Computed values

AlBAs₂ in P3m1, #156 by HSE03 -> calculated min. direct gap 0.733 eV
ordered In₀.₅Al₀.₅P in R3m, #160, -2% biaxial strain in the (0001) plane by GGA-PBE -> calculated min. direct gap 1.158 eV [measured: In0.5Al0.5P (alloy, F-43m): smallest direct gap = 2.69 eV (film, 5 K)]
ordered Ga₀.₅Al₀.₅N in P3m1, #156, +1.5% biaxial strain in the (0001) plane by WC -> calculated min. direct gap 2.683 eV
MgZn2O3 in I-4m2, -0.5% biaxial strain in the (100) plane by HSE06@PBE -> calculated min. direct gap 3.248 eV [measured: MgZn2O3 (alloy, P63mc): band gap = 3.99 eV (film, optical transmission)]